1. InAlN2 (P3m1), biaxial ε_∥ = -0.5%, (0001) plane: DFT-PBEsol (remark: doubtful) ε(0) 10.8
2. Fe2PtNi2 (R-3m): DFT (LDA) N(E) within ~0.2 eV of E_F 0.844 states/eV per atom, spin polarisation of the electronic states near the Fermi level -54.26 %, maximum site-projected spin moment 2.650 Bohr magnetons
3. Ga3Sb2P5 (R3m): HSE03 calculated E_gap 0.36 eV
4. MgZnO2 (R-3m): DFT-PBE (remark: without LO-TO splitting) highest-frequency Γ mode without LO–TO splitting 529 cm-1
5. CaTiAsI (Pmm2): DFT-PBEsol N(E) within ~0.2 eV of E_F 0.501 states/eV per atom, mean carrier speed at the Fermi energy 1.557 10⁵ m/s, spin polarisation of the electronic states near the Fermi level 91.66 %, maximum site-projected spin moment 1.206 Bohr magnetons
6. CuScO2 (P4/mmm): PBE+D3(BJ) formation energy per atom -1.87 eV per atom
7. EuAl4 (I4/mmm): DFT-PBEsol mean atomic volume 20.4 Å3/atom
8. CaCN2 (R-3m), biaxial ε_∥ = +1%, (0001) plane: PBE0@PBE calculated minimum direct band gap 6.338 eV
9. SrInBi (P63/mmc): LAK N(E) within ~0.2 eV of E_F 0.354 states/eV per atom
10. BiSbSe3, nanosheet, +4.8% in-plane biaxial strain: DFT (LDA) ΔE vs. the undeformed cell 35.29 meV per atom, average in-plane stress (tensile positive) 3.739 N/m
11. V6GeSi (Pm-3), +2.4% uniaxial deformation along [001], cell otherwise fixed: DFT-PBE nearest-neighbor distance averaged over all atoms 2.406 angstrom, smallest first-neighbour distance of silicon 2.640 angstrom, maximum first-shell Si–neighbour separation r_max 2.673 angstrom
12. cubic BaZrO3 (Pm-3m): DFT-PBE m_e* 0.51 m_e
13. MoZr4N5 (Immm): SevenNet-0 (machine-learned potential) mean atomic volume 11.9 Å3/atom
14. GeBi2STe3, nanosheet, uniaxial ΔL/L_0 = +3% along the in-plane direction orthogonal to a shortest lattice vector: MACE-MPA-0 (machine-learned potential) ΔE vs. the undeformed cell 3.864 meV per atom, uniaxial stress (tension positive) 1.811 N/m
15. NaLi3Ta2Nb2O12 (Cm), +1.5% biaxial strain in the (001) plane: DFT-PBE ΔE vs. the undeformed cell 2.240 meV per atom, average in-plane stress (tensile positive) 1.775 GPa
16. ScN (P63mc), at the lattice parameters of InN: DFT-PBEsol G_H 51.87 GPa, E_Hill 132.8 GPa, elastic stiffness coefficient c11 183.4 GPa, elastic stiffness coefficient c12 78.42 GPa, elastic stiffness coefficient c13 67.75 GPa
17. PbGeSeTe (R3m): DFT-PBE m_e* 0.15 m_e
18. LaAlO3 (P3m1): DFT-PBE crystallographic density D_x 5.527 g/cm^3, nearest-neighbor distance averaged over all atoms 2.123 angstrom, a 3.764 angstrom, unit-cell parameter c 15.71 angstrom, mean radius of the first coordination shell around the aluminum site 2.094 angstrom; vs lab value: LaAlO3 (rhombohedral perovskite, R-3c): density = 6.51 g/cm³
19. TiNbGe2 (Cmmm), +2.4% shear strain between [010] and [001]: DFT-PBE N(E) within ~0.2 eV of E_F 0.526 states/eV per atom, ΔE vs. the undeformed cell 1.072 meV per atom, σ_shear 0.845 GPa
20. TaC (P63mc): DFT-PBEsol mean atomic volume 13.7 Å3/atom; vs lab value: TaC (Fm-3m): volume = 11.04 Å³/atom (diffraction)
21. Sc3AlN4 (Cmmm), biaxial ε_∥ = -0.8%, (001) plane: HSEsol calculated minimum direct band gap 1.148 eV
22. LuNbO4 (P2/c), biaxial ε_∥ = +1.5%, (001) plane: rev-vdW-DF2 calculated E_gap 3.33 eV
23. Ni4GeSi3 (Pm), at the lattice parameters of Pt4GeSi3: DFT-PBEsol nearest-neighbor distance averaged over all atoms 2.394 angstrom, avg. NN distance at the Ni site (10 neighbors) 2.685 angstrom
24. In3GaP4 (Amm2), C2 atomic arrangement: revPBE+D3(BJ) mean atomic volume 24.0 Å3/atom